First-principles data

In the lab, TaSe2 (2H, P63/mmc) at ambient pressure shows a density of 8.669 g/cm³. In the lab, TaSe2 (P63/mmc) at ambient pressure shows a = 3.43, c = 12.71 Å (powder X-ray diffraction). Within PBE+D3(BJ), TaSe2 (tantalum(IV) selenide) (space group #194) (at a pressure of 4 GPa) is found to have an a-axis length of 3.377 Å, a lattice parameter c of 12.20 Å, a volumetric mass density of 9.345 g/cc, an average nearest-neighbour interatomic distance of 2.577 Å, a shortest bond length from Ta to its first coordination sphere of 2.577 Å and a d_max from Ta to its first coordination shell of 2.577 Å.
OsSr2NaS6 (space group #225) (at a pressure of 3 GPa) was studied in GGA-PBEsol, where its a-axis length equals 9.433 Å, its volumetric mass density equals 4.596 g/cc, its average nearest-neighbour interatomic distance equals 2.511 Å, its shortest bond length from Na to its first coordination sphere equals 2.430 Å, its d_max from Na to its first coordination shell equals 2.430 Å and its relative change in volume ΔV/V0 equals -4.700 %.
Experimentally, Si2N2O (Cmc21) has a = 8.872, b = 5.492, c = 4.849 Å (diffraction, on the paper's own axes). Experimentally, unstrained Si2N2O (orthorhombic, Cmc21) has a density of 2.81 g/cm³ (theoretical density). Within GGA-PBE, sinoite (disilicon dinitride oxide) (ε_[001] = -0.5%, uniaxial) is found to have an a-axis length of 8.972 Å, a cell length b of 5.550 Å, a lattice parameter c of 4.871 Å, a volumetric mass density of 2.743 g/cc, an average nearest-neighbour interatomic distance of 1.676 Å and a shortest bond length from O to its first coordination sphere of 1.639 Å.
Experiment gives unstrained CdSnO3 (perovskite type, Pnma) a density of 7.615 g/cm³ (X-ray cell volume). CdSnO3 (cadmium metastannate) (space group #12) ((010) biaxial strain, ε = -3%) was studied in GGA-PBE, where its a-axis length equals 13.55 Å, its cell length b equals 3.407 Å, its lattice parameter c equals 6.303 Å, its volumetric mass density equals 6.611 g/cc, its average nearest-neighbour interatomic distance equals 2.051 Å and its shortest bond length from Cd to its first coordination sphere equals 2.138 Å.
Within r²SCAN, Ni3Co2Si10 (space group #71) (ε_[100] = -3%, uniaxial) is found to have an a-axis length of 3.657 Å, a cell length b of 5.440 Å, a lattice parameter c of 18.86 Å, a volumetric mass density of 5.086 g/cc, an average nearest-neighbour interatomic distance of 2.289 Å and a shortest bond length from Co to its first coordination sphere of 2.280 Å.
Within GGA-PBEsol, AlCo2Ti (space group #123) (ε_[001] = -3%, uniaxial) is found to have an a-axis length of 4.099 Å, a lattice parameter c of 2.811 Å, a volumetric mass density of 6.775 g/cc, an average nearest-neighbour interatomic distance of 2.485 Å, a shortest bond length from Ti to its first coordination sphere of 2.485 Å and a d_max from Ti to its first coordination shell of 2.485 Å.
In the lab, NbN (P-6m2) shows a = 2.94, c = 2.79 Å (diffraction). In the lab, NbN (NaCl type, Fm-3m) shows a density of 8.4 g/cm³. WC-type NbN (space group P-6m2) was studied in GGA-PBEsol, where its a-axis length equals 2.929 Å, its lattice parameter c equals 2.851 Å, its volumetric mass density equals 8.380 g/cc and its average nearest-neighbour interatomic distance equals 2.212 Å.
Experimentally, unstrained Pt2Si (β, Fe2P type, P-62m) has a = 6.54, c = 3.606 Å and a density of 16.271 g/cm³ (X-ray density). Within GGA-PBEsol, hexagonal diplatinum silicide (ε_[1-100] = +3%, uniaxial) is found to have an a-axis length of 6.618 Å, a lattice parameter c of 3.499 Å, a volumetric mass density of 16.05 g/cc, an average nearest-neighbour interatomic distance of 2.413 Å, a shortest bond length from Si to its first coordination sphere of 2.357 Å and a d_max from Si to its first coordination shell of 2.551 Å.
Pt3PdGeSi3 (space group Pm) was studied in DFT-LDA, where its a-axis length equals 5.569 Å, its cell length b equals 3.580 Å, its lattice parameter c equals 5.965 Å, its volumetric mass density equals 11.85 g/cc, its average nearest-neighbour interatomic distance equals 2.421 Å and its interaxial angle β in the conventional cell equals 90.14 degrees.
Within GGA-PBEsol, InScN2 (space group #156) is found to have an a-axis length of 3.536 Å, a lattice parameter c of 5.461 Å, a volumetric mass density of 5.274 g/cc, an average nearest-neighbour interatomic distance of 2.111 Å, a shortest bond length from N to its first coordination sphere of 2.094 Å and a d_max from N to its first coordination shell of 2.178 Å.
Within GGA-PBE, Ga2Mn15Pr2 (space group #166) is found to have an a-axis length of 8.765 Å and a lattice parameter c of 11.98 Å.
Mo2Nb (space group #164) ((0001) biaxial strain, ε = +3.6%) was studied in r²SCAN, where its a-axis length equals 4.665 Å, its lattice parameter c equals 2.690 Å, its volumetric mass density equals 9.329 g/cc, its average nearest-neighbour interatomic distance equals 2.690 Å, its shortest bond length from Mo to its first coordination sphere equals 2.690 Å and its d_max from Mo to its first coordination shell equals 2.846 Å.
Sb2SSeI2 (space group Pmn21) (-1% biaxial strain in the (001) plane) was studied in PBE+D3(BJ), where its a-axis length equals 4.041 Å, its cell length b equals 8.462 Å, its lattice parameter c equals 10.35 Å, its volumetric mass density equals 5.710 g/cc, its average nearest-neighbour interatomic distance equals 2.768 Å and its shortest bond length from I to its first coordination sphere equals 3.127 Å.
Within rev-vdW-DF2, ZnFeTe2 (space group #115) is found to have an a-axis length of 4.041 Å, a lattice parameter c of 6.090 Å, a volumetric mass density of 6.287 g/cc, an average nearest-neighbour interatomic distance of 2.660 Å, a shortest bond length from Fe to its first coordination sphere of 2.660 Å and a d_max from Fe to its first coordination shell of 2.857 Å.
Experimentally, FeAl2O4 (Fd-3m) has a = 8.12 Å (H1_1 (spinel type), diffraction) and a density of 4.26 g/cm³ (spinel, X-ray density from cell). Within GGA-PBEsol, ferrous aluminate spinel is found to have an a-axis length of 8.128 Å, a volumetric mass density of 4.299 g/cc, an average nearest-neighbour interatomic distance of 1.927 Å, a shortest bond length from Fe to its first coordination sphere of 1.966 Å and a d_max from Fe to its first coordination shell of 1.966 Å.
SnHfPb2O6 (space group #123) (at a pressure of 5 GPa) was studied in GGA-PBE, where its a-axis length equals 4.114 Å, its lattice parameter c equals 8.154 Å, its volumetric mass density equals 9.717 g/cc, its average nearest-neighbour interatomic distance equals 2.208 Å, its shortest bond length from O to its first coordination sphere equals 2.015 Å and its d_max from O to its first coordination shell equals 2.062 Å.
In the lab, unstrained CoGa3 (P42/mnm) shows a = 6.26, c = 6.26 Å (diffraction). CoGa3 (space group P42/mnm) (-1% uniaxial strain along [001]) was studied in GGA-PBEsol, where its a-axis length equals 6.184 Å, its lattice parameter c equals 6.289 Å, its volumetric mass density equals 7.404 g/cc, its average nearest-neighbour interatomic distance equals 2.340 Å, its shortest bond length from Ga to its first coordination sphere equals 2.339 Å and its d_max from Ga to its first coordination shell equals 2.843 Å.
When Bi (Cmce) is measured, a = 4.53, c = 4.87 Å (film, 1 layer, 295 K, STM, on the paper's own axes). When Bi (rhombohedral, R-3m) is measured, the density is 9.8 g/cm³ (298 K). Within GGA-PBE, Bi-IV (space group Cmce) is found to have an a-axis length of 11.56 Å, a cell length b of 6.803 Å, a lattice parameter c of 6.633 Å, a volumetric mass density of 10.64 g/cc and an average nearest-neighbour interatomic distance of 3.323 Å.
Within GGA-PBEsol, Ge2HfTiO6 (space group #107) (at a pressure of 6 GPa) is found to have an a-axis length of 5.425 Å, a lattice parameter c of 8.229 Å, a volumetric mass density of 6.414 g/cc and an average nearest-neighbour interatomic distance of 1.949 Å.
Within GGA-PBEsol, InAlO2Se (space group #10) (at a pressure of 10 GPa) is found to have an a-axis length of 3.828 Å, a cell length b of 3.355 Å, a lattice parameter c of 5.661 Å, a volumetric mass density of 6.123 g/cc, an average nearest-neighbour interatomic distance of 1.990 Å and an average distance from the Al site to its 2 nearest neighbors of 1.754 Å.
Within PBE+D3(BJ), TaMoSe4 (space group P-6m2) is found to have an a-axis length of 3.354 Å, a lattice parameter c of 12.65 Å, a volumetric mass density of 7.987 g/cc and an average nearest-neighbour interatomic distance of 2.562 Å.
Within r²SCAN, Ca3GeS (space group Imma) is found to have an a-axis length of 7.288 Å, a cell length b of 10.74 Å, a lattice parameter c of 7.263 Å, a volumetric mass density of 2.628 g/cc, an average nearest-neighbour interatomic distance of 2.774 Å and a smallest separation between any calcium atom and another atom of 2.703 Å.
Cs2Ni3P2I2 (space group Fmm2) (at 1 GPa) was studied in GGA-PBEsol, where its a-axis length equals 6.186 Å, its cell length b equals 14.27 Å, its lattice parameter c equals 10.88 Å, its volumetric mass density equals 5.237 g/cc, its average nearest-neighbour interatomic distance equals 2.574 Å and its shortest bond length from Cs to its first coordination sphere equals 3.555 Å.
Hg4CdS5 (space group #160) ((0001) biaxial strain, ε = -2.4%) was studied in GGA-PBEsol, where its a-axis length equals 4.050 Å, its lattice parameter c equals 51.92 Å, its volumetric mass density equals 7.261 g/cc, its average nearest-neighbour interatomic distance equals 2.511 Å, its shortest bond length from S to its first coordination sphere equals 2.507 Å and its d_max from S to its first coordination shell equals 2.529 Å.
AlIn7As3Sb5 (space group #156) was studied in GGA-PBEsol, where its a-axis length equals 4.452 Å, its lattice parameter c equals 29.32 Å, its volumetric mass density equals 5.492 g/cc and its average nearest-neighbour interatomic distance equals 2.695 Å.
Within r²SCAN, V3GeN (space group #63) (at a pressure of 10 GPa) is found to have an a-axis length of 2.985 Å, a cell length b of 9.803 Å, a lattice parameter c of 7.667 Å, a volumetric mass density of 7.089 g/cc, an average nearest-neighbour interatomic distance of 2.076 Å and a shortest bond length from Ge to its first coordination sphere of 2.502 Å.
InAl2N3 (space group Cmc21) (+1% biaxial strain in the (001) plane) was studied in r²SCAN, where its a-axis length equals 9.858 Å, its cell length b equals 5.667 Å, its lattice parameter c equals 5.166 Å, its volumetric mass density equals 4.851 g/cc, its average nearest-neighbour interatomic distance equals 1.945 Å and its shortest bond length from N to its first coordination sphere equals 1.897 Å.
As measured, MnB4 (monoclinic) has a density of 4.45 g/cm³ (theoretical density). Within DFT-LDA, MnB4 (manganese tetraboride) (space group #71) (spin-restricted) is found to have an a-axis length of 2.894 Å, a cell length b of 4.567 Å, a lattice parameter c of 5.300 Å, a volumetric mass density of 4.654 g/cc and an average nearest-neighbour interatomic distance of 1.758 Å.
In experiments on unstrained LiHg3 (Ni3Sn type, hexagonal, P63/mmc), a = 6.253, c = 4.804 Å. LiHg3 (space group P63/mmc) (+3.6% biaxial strain in the (0001) plane) was studied in GGA-PBEsol, where its a-axis length equals 6.467 Å, its lattice parameter c equals 4.594 Å, its volumetric mass density equals 12.15 g/cc, its average nearest-neighbour interatomic distance equals 2.925 Å, its shortest bond length from Li to its first coordination sphere equals 2.925 Å and its d_max from Li to its first coordination shell equals 3.234 Å.
Within PBE+D3(BJ), WSeTe (space group #187) ((0001) biaxial strain, ε = -0.75%) is found to have an a-axis length of 3.359 Å, a lattice parameter c of 13.32 Å, a volumetric mass density of 9.960 g/cc, an average nearest-neighbour interatomic distance of 2.627 Å, a shortest bond length from Se to its first coordination sphere of 2.550 Å and a d_max from Se to its first coordination shell of 2.550 Å.
La5Ni6Ga11 (space group Cmmm) was studied in GGA-PBE, where its a-axis length equals 13.72 Å, its cell length b equals 14.08 Å and its lattice parameter c equals 4.241 Å.
SrLi4 (space group #194) (ε_[0001] = -2.4%, uniaxial) was studied in GGA-PBE, where its a-axis length equals 10.62 Å, its lattice parameter c equals 8.307 Å, its volumetric mass density equals 1.415 g/cc, its average nearest-neighbour interatomic distance equals 3.018 Å, its shortest bond length from Sr to its first coordination sphere equals 3.687 Å and its d_max from Sr to its first coordination shell equals 4.371 Å.